Computed values

r²SCAN predicts that MoRe3S4Te4 [R3m] (remark: doubtful) has a DOS within ~0.4 eV of E_F of 0.240 states/eV per atom.

LDA predicts that the point defect As_Si in MnP-type nickel monosilicide [Pnma] (substituted fraction x = 1/16) has a DOS within ~0.4 eV of E_F of 0.311 states/eV per atom.

r2SCAN+rVV10 predicts that TaMoS4 [P-6m2] (at a (0001) biaxial strain of +1%) has a DOS within ~0.4 eV of E_F of 0.323 states/eV per atom.

GGA-PBE gives the point defect Cl_F (6-fold site) in CsAgF3 perovskite [I4/mcm] (dopant: Cl, 16.7%) a DOS within ~0.4 eV of E_F of 0.171 states/eV per atom.

GGA-PBE predicts that cobalt [Fm-3m] has a DOS within ~0.4 eV of E_F of 1.112 states/eV per atom, a spin polarization ratio near the Fermi energy of -65.76 % and a maximum spin magnetic moment on a single atom of 1.645 μB. As measured, Co (cubic close-packed (fcc), nanocrystalline, Fm-3m) has an ordered moment of 1.8 μB (film, 21.6 nm, for Co, 300 K, SQUID magnetometry).

LDA gives Zn2SeO [P-4m2] (remark: doubtful) a DOS within ~0.4 eV of E_F of 0.040 states/eV per atom.

LDA gives the point defect As_Si in fluorite-type cobalt disilicide [Fm-3m] (substituted fraction x = 1/16) a DOS within ~0.4 eV of E_F of 0.351 states/eV per atom.

LDA predicts that the point defect Zn_Ga in A15 Mo3Ga (dopant: Zn, 25%) has a DOS within ~0.4 eV of E_F of 0.460 states/eV per atom.

GGA-PBEsol predicts that WMoC [P21212] (remark: doubtful: the average over energy may be far from the value at the Fermi level itself, and can even change the other way) has a DOS within ~0.4 eV of E_F of 0.517 states/eV per atom.

PBE+D3(BJ) gives the point defect Sn_Ti (site 2 of 2) in LiTi3S6 [P-3m1] (substituted fraction x = 1/9) (remark: doubtful) a DOS within ~0.4 eV of E_F of 0.352 states/eV per atom.

r²SCAN predicts that the neutral point defect Ta_Zr in TaZrS4 [P2/m] (supercell of 24 atoms) has a DOS within ~0.4 eV of E_F of 0.384 states/eV per atom.

r2SCAN+rVV10 gives O substituting for N (site 4 of 4) in HfTi2N3 [P2/m] (1 in 12) a DOS within ~0.4 eV of E_F of 0.397 states/eV per atom.

rSCAN gives Nb2MoSi6 [C222] a DOS within ~0.4 eV of E_F of 0.295 states/eV per atom.

r²SCAN gives the neutral point defect B_i in Ti3MoAl8 [Imm2] (supercell of 24 atoms) a DOS within ~0.4 eV of E_F of 0.458 states/eV per atom.

rev-vdW-DF2 predicts that the point defect Nb_Ta (site 1 of 2) in ordered Hf0.5Zr0.5TaSi2 [Pmm2] (+2% biaxial strain in the (001) plane ({10-10} of the parent hexagonal lattice), 12.5% Nb doping) has a DOS within ~0.4 eV of E_F of 0.467 states/eV per atom.

PBE+rVV10L predicts that the neutral point defect Pt_i in WPtS3Te [P3m1] (supercell of 24 atoms) has a DOS within ~0.4 eV of E_F of 0.416 states/eV per atom.